compound & space group & case & theory & remark & result & experimental value \\
\hline
ZrTaN₂ & P3̄m1, No. 164 & - & PET-OMat-S (machine-learned potential) & without LO-TO splitting & highest Γ-point phonon frequency 515 cm⁻¹ & - \\
CSi₃ & P3m1, No. 156 & - & PBE & - & electronic density of states near the Fermi level (within about 0.2 eV) 0.245 states/eV per atom; mean Fermi speed 5.575 10⁵ m/s & - \\
Co₂FeIn & P4/mmm, No. 123 & - & r2SCAN & - & mean Fermi speed 5.162 10⁵ m/s; largest local magnetic moment (spin contribution) 3.008 μB & - \\
K₂TaBiO₆ & Amm2, No. 38 & - & MACE-MPA-0 (machine-learned potential) & without LO-TO splitting & highest Γ-point phonon frequency 695 cm⁻¹ & - \\
HfSi2O6 & C222 & - & PBE & doubtful & directionally averaged hole effective mass (harmonic mean) 1.982 mₑ & - \\
VNbC₂ & R3̄m, No. 166 & - & PBE & - & volume 10.2 Å³ per atom & - \\
SrCd2As2 & P-3m1 & - & HSE06@PBE & - & calculated band gap 0.91 eV & - \\
HfCoSi₄ & Amm2, No. 38 & at 4 GPa & PBE & - & unit cell dimension a 3.643 Å; lattice parameter b 3.542 Å; cell parameter along the c axis 12.82 Å; ρ_calc 7.022 g/cm^3; mean distance to the closest neighbouring atom 2.454 Å; Co-site bond length averaged over the 10 nearest neighbours 2.517 Å & - \\
SnMgO₂ & - & two-dimensional structure, -1% biaxial strain in its plane & r2SCAN & - & mean distance to the closest neighbouring atom 2.003 Å; z_max − z_min of the atomic positions 6.865 Å; minimum distance from O to its nearest neighbors 1.938 Å & - \\
rocksalt SnSe & - & -1% biaxial strain in the (001) plane & r2SCAN & - & energy relative to the unstrained structure 2.726 meV/atom; average of the two in-plane principal stresses (tension taken as positive) -1.595 GPa & - \\
CoNiZnSn & P4mm, No. 99 & -2.4% biaxial strain in the (001) plane & PBE & - & electronic density of states near the Fermi level (within about 0.2 eV) 0.557 states/eV per atom; electron spin polarization in an energy window around EF -4.48 %; largest local magnetic moment (spin contribution) 0.695 μB; energy relative to the unstrained structure 8.763 meV/atom; average of the two in-plane principal stresses (tension taken as positive) -3.700 GPa & - \\
CuInS₂ & R3̄m, No. 166 & - & SevenNet-l3i5 (machine-learned potential) & - & volume 17.9 Å³ per atom & CuInS2 (I-42d): volume 21.20 Å³/atom (diffraction) \\
cubic ZrO₂ & - & - & PBE0@PBE & - & calculated smallest valence-to-conduction band gap at the same k-point 6.511 eV & ZrO2 (monoclinic, P21/c): smallest direct gap 5.3 eV (electron energy loss spectroscopy) \\
MgCdZnO₃ & P3m1, No. 156 & -0.5% biaxial strain in the (0001) plane & r2SCAN & without LO-TO splitting & highest Γ-point phonon frequency 638 cm⁻¹ & - \\
ordered Cd₀.₅Hg₀.₅Se₀.₂₅Te₀.₇₅ & R3m, No. 160 & +0.75% biaxial strain in the (0001) plane & PBE & - & energy relative to the unstrained structure 0.810 meV/atom; average of the two in-plane principal stresses (tension taken as positive) 0.492 GPa & - \\
HfSi₅N₈ & I4̄, No. 82 & - & GFN1-xTB (tight binding) & without LO-TO splitting & highest Γ-point phonon frequency 855 cm⁻¹ & - \\
wurtzite CdSe & P6₃mc, No. 186 & +1.2% biaxial strain in the (0001) plane & PET-OMAD-S (machine-learned potential) & - & energy relative to the unstrained structure 2.059 meV/atom; average of the two in-plane principal stresses (tension taken as positive) 0.962 GPa & - \\
ScHfCu₂ & Pm, No. 6 & - & r2SCAN & - & electronic density of states near the Fermi level (within about 0.2 eV) 0.540 states/eV per atom; mean Fermi speed 2.964 10⁵ m/s & - \\
WSTe & R3m & +0.75% shear strain between [0001] and [1-100] & r2SCAN & - & calculated band gap 0.62 eV & - \\
cubic BaTiO₃ & - & +1.6% biaxial strain in the (001) plane, other dimensions held & rigid-ion Morse (force field) & - & energy relative to the unstrained structure 6.924 meV/atom; average of the two in-plane principal stresses (tension taken as positive) 5.181 GPa & - \\
ordered CuIn₀.₅Ga₀.₅O₂ & C2/m, No. 12 & +1% uniaxial strain along [001] & r²SCANh+D4 & - & calculated band gap 1.60 eV & - \\
Fe₇Co & P2/m, No. 10 & - & MACE-MPA-0 (machine-learned potential) & - & volume 11.8 Å³ per atom & - \\
perovskite RbMnF₃ & - & - & LDA+U & - & magnetization M 0.00 Bohr magnetons per atom & - \\
ordered Sn₀.₂₅Si₀.₂₅Ge₀.₅ & I4̄2d, No. 122 & - & PBE & - & minimum optical phonon frequency ω_min at the Γ point (imaginary modes negative) 64.20 cm⁻¹ & - \\